rVV10 run on triclinic C20H16Cl4Cu4N4 (P-1) finished: atomic volume = 11 Å^3/atom; vs experiment: volume 11.92 Å³/atom (293 K, diffraction)
GAM run on rhombohedral Hf4Co2Cu (R-3m) finished: atomic volume = 18 Å^3/atom
r2SCAN+rVV10 run on cubic Rn (Im-3m) finished: atomic volume = 64 Å^3/atom
rev-vdW-DF2 run on rhombohedral VHfTaS6 (R3) finished: atomic volume = 20 Å^3/atom
r2SCAN run on B5Al3N4As4 (R3m) finished: atomic volume = 12 Å^3/atom
rigid-ion Morse (force field) run on orthorhombic TiSiO4 (Cmmm) finished: atomic volume = 9 Å^3/atom
r2SCAN+D3(BJ) run on monoclinic HfZrTiSe6 (Cm), +2% uniaxial strain along [100] finished: atomic volume = 24 Å^3/atom
r2SCAN run on ilmenite-type CaSnO3 finished: atomic volume = 13 Å^3/atom; vs experiment: volume 13.29 Å³/atom (diffraction)
r2SCAN run on cubic LaFeO3 finished: atomic volume = 12 Å^3/atom; vs experiment: LaFeO3 (Pnma): volume 12.11 Å³/atom (diffraction)
PBEsol run on 1T-PdSe2, +1% uniaxial strain along [1-100] finished: atomic volume = 19 Å^3/atom; vs experiment: unstrained PdSe2 (Pbca): volume 21.20 Å³/atom (diffraction)
PBEsol run on cubic Sn3NbN (Pm-3m) finished: atomic volume = 19 Å^3/atom
PET-OMat-S (machine-learned potential) run on cubic Si3Sb4 (P-43m) finished: atomic volume = 29 Å^3/atom